formula; symmetry; system; functional; remark; calculated direct gap Eg,dir [eV]; experimental value
cubic SrF2; Fm-3m; -2.25% biaxial strain in the (001) plane, other dimensions held; PBE0; -; 10.13; -
Li2NbBiO6; R-3; -0.75% uniaxial strain along [0001]; DFT (PBEsol); -; 1.756; -
cubic perovskite calcium stannate; -; -; GW (G₀W₀@LDA); -; 4.619; -
trigonal InAgPCl; P3m1; -; revPBE; -; 0.906; -
tetragonal Al2GaIn3Sb6; P-4m2; +1% biaxial strain in the (001) plane; DFT (PBEsol); -; 0.162; -
nitratine (NaNO3); R-3c; -2% biaxial strain in the (0001) plane; HSE03; -; 5.006; -
ZrSn3S8; -; sheet, +0.75% uniaxial strain in its plane, at right angles to a shortest lattice vector; PBE0@PBE; -; 2.809; -
cubic BaTiO3; Pm-3m; -1.2% biaxial strain in the (001) plane; hybrid DFT (HSE06); -; 3.153; unstrained BaTiO3 (Pm-3m): band gap = 3.41 eV (thermal gap from high-temperature equilibrium conductivity (above 600 C), conductivity minimum vs PO2)
rhombohedral aluminum selenide (Al2Se3); R3; +2.25% biaxial strain in the (0001) plane, other dimensions held; PBE0@PBE; -; 2.531; unstrained Al2Se3 (defect wurtzite, P63mc): band gap = 3.1 eV (300 K)
LiCuInGaO4; P3m1; -; HSEsol; -; 2.527; -
rhombohedral gallium(II) sulfide (GaS); R-3m; -; PBE+D3(BJ); -; 1.486; GaS (3-layer polytype, R-3m): band gap = 2.55 eV (film, room-temperature photoluminescence)
monoclinic ordered Sn0.5Si0.5O2; P2_1; -; PBEsol+D3(BJ); -; 3.156; -
orthorhombic ordered Zr0.8Hf0.2O2; Immm; at 3 GPa; optB88-vdW; -; 3.546; -
SnGe3S4; Cm; -; GW (G₀W₀@PBE); doubtful: the gap is so narrow that the bands may be crossed or inverted; 0.131; Ge0.75Sn0.25S (Pnma): smallest direct gap = 1.43 eV (nanostructure, diffuse reflectance)
tetragonal TiCaSrO4; I4mm; -2% biaxial strain in the (001) plane; DFT (PBE); -; 2.239; -
orthorhombic Zr2HfPb3O9; Cmmm; -; DFT (r2SCAN); -; 2.889; -
rhombohedral LaAlO3; R-3c; +3% biaxial strain in the (11-20) plane; mBJ; -; 4.233; unstrained LaAlO3 (perovskite, R-3c): band gap = 5.6 eV
tetragonal ordered Hf0.5Ti0.5O2; I-4m2; -; GW (G₀W₀@PBE); -; 4.296; -
tetragonal KCsHCl; P4mm; +2.4% uniaxial strain along [001]; HSE06@PBE; -; 4.298; -
monoclinic Ti2ScYO7; C2; -2% uniaxial strain along [100]; DFT (PBEsol); -; 3.778; -
monoclinic ordered GeS0.25Se0.5Te0.25; Pm; -1% uniaxial strain along [100]; PBE0@PBE; -; 1.726; -
trigonal ordered InSe0.75S0.25; P3m1; +1.2% biaxial strain in the (0001) plane; PBE+D3(BJ); -; 0.171; -
hexagonal Mg2PBr; P-6m2; +3% shear strain between [1-100] and [11-20]; GLLB-SC; -; 2.836; -
α-quartz BeF2; P3121; +0.75% biaxial strain in the (0001) plane; HSE06@PBE; -; 10.81; -